Computed values

crystal; symmetry; system; method; remark; ω_max(Γ) [1/cm]; experimental value
CS₂; Pnma; -; MACE-MPA-0+D3(BJ) (machine-learned potential); "doubtful: it relaxed to a cell whose proportions differ from the given one's by over 8%; without LO-TO splitting"; 1532; CS2 (Cmce): highest zone-centre phonon = 1530 cm⁻¹ (ATR infrared)
Ag₂CuAl₂; C2/m; -; PET-OMat-S (machine-learned potential); without LO-TO splitting; 269; -
B₂PAs; R3m; -2.4% equibiaxial strain in (101̄0); GGA-PBEsol; without LO-TO splitting; 820; -
Cd₂PtSSe₂; P3̄m1; -; PET-OMAD-S (machine-learned potential); without LO-TO splitting; 190; -
MgSc₂Rh; P4/mmm; -; HSE12s; without LO-TO splitting; 254; -
LaAuPb; P6₃mc; -; GGA-PBEsol; without LO-TO splitting; 136; -
SbB₇P₆As₂; P3m1; -; MACE-MPA-0 (machine-learned potential); without LO-TO splitting; 565; -
La₄RuAg₃; Pmm2; -; r²SCAN; without LO-TO splitting; 151; -
Mg₃Zn₃Se₅Te; P3m1; -; PET-OMat-S+D3(BJ) (machine-learned potential); without LO-TO splitting; 326; -
Lu; P63/mmc; +1.5% uniaxial strain along [11-20]; r²SCAN; without LO-TO splitting; 128; -
C4H12Br4CuN2; C2/c; -; SevenNet-0+D3(BJ) (machine-learned potential); "doubtful: it relaxed to a cell whose proportions differ from the given one's by over 8%; without LO-TO splitting"; 3054; -
CoNi₂Ga; P4/mmm; -3% equibiaxial strain in (001); r²SCAN; without LO-TO splitting; 301; -
ordered Ge₀.₈₇₅Si₀.₁₂₅; P4̄m2; +2% [100] uniaxial strain; rev-vdW-DF2; without LO-TO splitting; 364; -
IrSb; Fm-3m; -; GGA-PBEsol; without LO-TO splitting; 99; -
Ba4AlInSn2Sb2; Pm; -; PET-OMAD-S (machine-learned potential); without LO-TO splitting; 257; -
Co3Ag2Cu2; C2/m; -; EAM (force field); without LO-TO splitting; 266; -